DFT results

- Fe$_4$Co$_3$As (space group Im$\bar{3}$m): r²SCAN E$_f$ -0.01 eV/atom
- YBO$_3$ (space group P2$_1$2$_1$2$_1$): r²SCAN compression modulus 156 GPa; vs measured: YBO3 (monoclinic pseudo-vaterite, C2/c): bulk modulus = 164 GPa (high-pressure powder XRD)
- Li2CaSiO4 (space group I-42m): r²SCANh magnetic moment per atom 0.00 μ_B/atom
- Al2Se3 (space group Cc): HSEsol theoretical smallest direct gap 2.86 eV, ρ$_{calc}$ 3.96 g/cm3, formation energy with respect to competing phases 31 meV atom⁻¹; vs measured: band gap = 3.1 eV (α, monoclinic), density = 3.91 g/cm³ (monoclinic)
- BaMo(PO$_4$)$_2$ (space group C2/m): HSE06 theoretical bandgap 1.72 eV
- FeVSiO$_4$ (space group C2/c): r²SCAN+U site magnetic moment (max.) 3.44 μ_B, magnetization 0.00 T, energy by which FM order is favored over the best competing order -141 meV per magnetic atom
- NbTe$_2$I$_2$ (space group P$\bar{1}$), NSP calculation: r²SCAN+rVV10 cell volume per atom 33.5 Å3/atom
- U$_2$Pt$_3$Si (space group P6$_3$/mmc): PBE ρ$_{calc}$ 16.77 g/cm3, formation energy with respect to competing phases 15 meV atom⁻¹, crystal binding energy relative to isolated atoms 6.34 eV/atom, Fermi-level density of states 1.79 per eV per atom
- Li$_2$ZrTeO$_6$ (space group R3): r²SCAN compression modulus 134 GPa
- Bi2Po2Te (space group R-3m): r²SCAN+D4 E$_f$ -0.21 eV/atom
- SmAsS (space group Pnma): PBE (remark: 4f moments left out) magnetic moment per atom 0.00 μ_B/atom
- Cs$_2$KOF (space group P$\bar{1}$): r²SCAN ρ$_{calc}$ 4.02 g/cm3, formation energy with respect to competing phases 42 meV atom⁻¹, crystal binding energy relative to isolated atoms 2.99 eV/atom
- Co2MnFe2HfO8 (space group C2/m): r²SCAN+U magnetic moment per atom 0.64 μ_B/atom
- Ir$_2$AsPS$_2$ (space group P2$_1$): HSE06 theoretical bandgap 2.51 eV
- Tl$_4$Pb$_3$Se$_3$S$_2$ (space group R$\bar{3}$m): r²SCAN+rVV10 rigidity modulus 16 GPa, Young's modulus (Y) 40 GPa
- LuRhSe$_3$ (space group Pnma): r²SCAN rigidity modulus 46 GPa, Young's modulus (Y) 117 GPa
- MnIrF$_6$ (space group R$\bar{3}$): r²SCAN cell volume per atom 12.5 Å3/atom
- LaVO$_4$ (space group P6$_4$22): r²SCAN theoretical smallest direct gap 3.80 eV
- MgGeP$_2$ (space group I$\bar{4}$2d): r²SCAN+rVV10 cell volume per atom 21.9 Å3/atom
- Rb2MgNiCl6 (space group P-3m1): r²SCAN+rVV10 ρ$_{calc}$ 3.21 g/cm3, formation energy with respect to competing phases 10 meV atom⁻¹, crystal binding energy relative to isolated atoms 3.59 eV/atom
- alpha-NaCoPO$_4$: r²SCAN+U ρ$_{calc}$ 3.90 g/cm3, formation energy with respect to competing phases -21 meV atom⁻¹
- LuCoBeSi (space group Cmcm): r²SCAN theoretical bandgap 0.00 eV
- ThNiSn (space group F$\bar{4}$3m), compare: elements: PBEsol PBEsol band gap 0.20 eV
- K$_3$Ag$_3$Sb$_2$ (space group R$\bar{3}$m): HSE06 magnetic moment per atom 0.00 μ_B/atom